Calculated properties

triclinic C9H8BrNS (space group P-1) by rVV10 (remark: without LO-TO splitting) => maximum zone-center phonon frequency (no LO-TO splitting) 3114 cm⁻¹
orthorhombic rubidium monoxide (Rb2O) (space group Pnma), on the lattice of K2O by GGA-PBEsol => bulk modulus 56 GPa
cubic Cr7Sn (space group Pm-3) by DFT-LDA (remark: without LO-TO splitting) => maximum zone-center phonon frequency (no LO-TO splitting) 305 cm⁻¹
rhombohedral Nb2CoAl3 (space group R-3m) by N12 => bulk modulus 180 GPa
hexagonal MnMoP2 (space group P6_3/mmc) by r²SCAN-L => net magnetization 0.53 μ_B/atom
trigonal Ge6O (space group P-31m) by GGA-PBEsol => enthalpy of formation 0.12 eV per atom
trigonal LaPtSbO6 (space group P312), -0.8% biaxial strain in the (10-10) plane by HSE => theoretical smallest valence-to-conduction band gap at the same k-point 4.326 eV, energy relative to the unstrained structure 1.350 meV atom⁻¹, direction-averaged in-plane stress σip (positive for tension) -1.738 GPa
orthorhombic mercury(II) chloride (HgCl2) (space group Pnma), +3% biaxial strain in the (100) plane by r²SCAN+D3(BJ) => volume per atom 27.9 Å3/atom [measured: unstrained HgCl2 (Pnma): volume 27.37 Å³/atom (diffraction)]
rhombohedral ZnNiO2 (space group R3m), spins 90° spiral by rev-vdW-DF2+U => electronic density of states near the Fermi level (within about 0.4 eV) 0.361 states/eV per atom, largest local magnetic moment (spin contribution) 1.555 μ_B, total energy relative to the ferromagnetically initialised calculation 99.18 meV per Ni atom
monoclinic Hg3Cu7 (space group C2/m) by GGA-PBEsol => volume per atom 14.1 Å3/atom
orthorhombic NbAlCo2 (space group Amm2) by GGA-PBEsol => D_calc 7.741 g/cm^3, mean nearest-neighbour (NN) spacing 2.461 Å, a-axis length 4.153 Å, length of lattice vector b 5.292 Å, unit cell dimension c 9.282 Å, average Al-site bond length (12 nearest neighbors) 2.633 Å
IrPt2PdSi4 (space group Pm), -2.4% uniaxial strain along [001] by GGA-PBEsol => distance from iridium to the furthest atom in its first coordination sphere 2.885 Å, mean lateral strain ε_lat 0.844 %
orthorhombic PbVO3 (space group Pnma), on the lattice of CaVO3 by GGA-PBEsol => bulk modulus 294 GPa
orthorhombic NbNiPt (space group Pma2) by HISS => theoretical band gap 0.00 eV
SrLa2SnO6 (space group R-3) by r²SCAN => volume per atom 15.7 Å3/atom
trigonal Ti2CoPd2Si4 (space group P-3m1) by r²SCAN+rVV10 => electronic density of states near the Fermi level (within about 0.2 eV) 0.576 states/eV per atom
trigonal Ta2Sn3Te10 (space group P-3m1) by vdW-DF3-opt1 (remark: doubtful: it includes the strain energy of another functional's geometry) => enthalpy of formation -0.14 eV per atom
triclinic Sn2Te3 (space group P1), +1% biaxial strain in the (001) plane by r²SCAN => energy relative to the unstrained structure 0.577 meV atom⁻¹, direction-averaged in-plane stress σip (positive for tension) 0.269 GPa
orthorhombic CuPtNi2Al2 (space group Amm2), +0.8% uniaxial strain along [001] by HSE => volume per atom 12.6 Å3/atom
rhombohedral Au2Pb5 (space group R-3m), at 0.5 GPa by GGA-PBEsol => electronic density of states near the Fermi level (within about 0.2 eV) 0.518 states/eV per atom
monoclinic HfIn2F8 (space group C2/m) by GGA-PBEsol => softest optical mode frequency at q = 0 (negative if unstable) 35.90 cm⁻¹, ⟨ε∞⟩ 2.589, n∞ (orientational average) 1.609
monoclinic VSn2S4Se2 (space group Cm), spins ferromagnetic by r²SCAN+D3(BJ) => net magnetization 0.11 μ_B/atom
orthorhombic HfCoGa2 (space group Cmcm) by HSE => theoretical band gap 0.00 eV
Cr5B3 (space group I4/mcm), +1.5% biaxial strain in the (001) plane by GGA-PBEsol => electronic density of states near the Fermi level (within about 0.4 eV) 0.815 states/eV per atom, energy relative to the unstrained structure 7.668 meV atom⁻¹, direction-averaged in-plane stress σip (positive for tension) 9.053 GPa